Calculated properties

We ran r²SCAN on RbIr₂As₂ (#139) and found that its density is 9.04 g/cm³, its cohesive energy is 4.69 eV/atom and its states at Fermi level is 0.25 per eV per atom.

We ran r²SCAN on a (130) slab of platinum monoboride (#63) and found that its work function is 4.77 eV.

We ran r²SCAN on lithium scandium bromide (#5) and found that its magnetic moment is 0.00 μB/atom.

When ThAl2 (P6/mmm) is calculated with r2SCAN+rVV10, the density is 6.80 g/cm³, the cohesive energy is 5.13 eV/atom and the states at Fermi level is 0.156 per eV per atom. When it is measured, the density is 6.85 g/cm³ (AlB2 type, powder, X-ray density).

We ran r²SCAN on NdRhCuGe₂ (#119) and found that its volume is 17.9 Å³/atom.

We ran PBE on BaAuSi (P-6m2) and found that its density is 7.28 g/cm³, its energy above competing phases is 41 meV/atom, its cohesive energy is 3.76 eV/atom and its states at Fermi level is 0.71 per eV per atom.

We ran r²SCAN on Pb₃Ta₂Nb₂O₁₃ (#51) and found that its formation energy is -2.57 eV/atom.

We ran r²SCAN on Sr₃GaN₃ (#176) and found that its volume is 19.2 Å³/atom. As measured, it has a volume of 19.25 Å³/atom (235 K, diffraction).

When KAs₄O₆Br (#191) is calculated with vdW-DF3-opt2, the formation energy is -1.41 eV/atom.

We ran r²SCAN on TlRhS2 (R-3m) and found that its volume is 20.3 Å³/atom.

We ran VASP (PBEsol with hybrid band edges) on Nb-doped WS₂ (10^20.7 cm⁻³) grown at 700 °C with an anion share of 0.7 (remark: in holes, at the solubility limit) and found that its log10 of the doping limit per cm³ is 19.49.

When a (210) slab of BaSrAuSn (#216) is calculated with r²SCAN, the surface energy is 0.51 J/m2.

We ran r²SCAN on Ca3H2S2 (R-3m) and found that its computed band gap is 2.16 eV.

When lithium orthothiostannate (#121) is calculated with r2SCAN+rVV10, the density is 2.39 g/cm³, the energy above competing phases is 112 meV/atom and the cohesive energy is 3.58 eV/atom. When Li4SnS4 (orthorhombic, Pnma) is measured, the density is 2.552 g/cm³ (X-ray density).

When a (0001) slab of V₃ReRu₄Ge₂ (#166) is calculated with RPBE (remark: on the Ru side of (0001), nearest to Ru), the barrier to splitting gaseous N2 in RPBE is 0.48 eV.

When AcIr₄B₄ (#2) is calculated with r²SCAN, the volume is 13.9 Å³/atom.

We ran r2SCAN+rVV10 on Pa3In (I4/mmm) and found that its density is 13.86 g/cm³, its cohesive energy is 5.83 eV/atom and its states at Fermi level is 1.83 per eV per atom.

When the HO–Si–S–Si(NH)–OH surface dimer under +0.5% strain is calculated with PBE, the strain and crowding energy is 0.84 eV per dimer and the ionisation energy is 4.63 eV.

We ran r2SCAN+U+rVV10 on Ca2FeO3Br (P4/nmm) and found that its formation energy is -2.55 eV/atom.

We ran HSE06 on SrHfS₂ (#194) and found that its computed least direct gap is 0.74 eV.

When ZrTiSb₂ (#4) is calculated with r²SCAN, the formation energy is -0.64 eV/atom.

When Si: silicon with 1 C, 1 F and 1 H added, and 2 Si removed, structure 7af615 is calculated with r²SCAN, the energy from the start is -2.01 eV.

When AgAlTi2O6 (R-3) is calculated with r²SCAN, the volume is 11.0 Å³/atom.

When ScTi₂As₃Se₆ (#162) is calculated with r²SCAN, the density is 4.89 g/cm³, the energy above competing phases is 37 meV/atom, the cohesive energy is 4.13 eV/atom and the states at Fermi level is 0.18 per eV per atom.

We ran r2SCAN+rVV10 on CsSnBr₂Cl (#62) and found that its magnetic moment is 0.00 μB/atom.

We ran PBEsol on BaNiAs (P213) and found that its magnetic moment is 0.00 μB/atom.

When an impurity atom of tin in the Al₂₇Ga₂₁N₄₈ lattice is calculated with HSE (32% exact exchange), the energy over the unstrained binaries is 11 meV per cation.

When PbAlF₅ (#15) is calculated with r²SCAN, the density is 5.98 g/cm³, the energy above competing phases is 34 meV/atom and the cohesive energy is 4.84 eV/atom.

When Sr₃Be₄N₄Te (#125) is calculated with r²SCAN, the density is 4.41 g/cm³, the energy above competing phases is 28 meV/atom and the cohesive energy is 4.83 eV/atom.

When Al2Si2O5(OH)4 (P1) is calculated with r2SCAN+rVV10, the density is 2.65 g/cm³, the energy above competing phases is 10 meV/atom and the cohesive energy is 5.53 eV/atom. When Al2Si2O5(OH)4 (P1) is measured, the density is 2.6 g/cm³ (kaolinite).

We ran r2SCAN+rVV10 on BaSrP₂O₇ (#36) and found that its magnetic moment is 0.00 μB/atom.

We ran r2SCAN+rVV10 on CuGaI4 (I-4) and found that its magnetic moment is 0.00 μB/atom.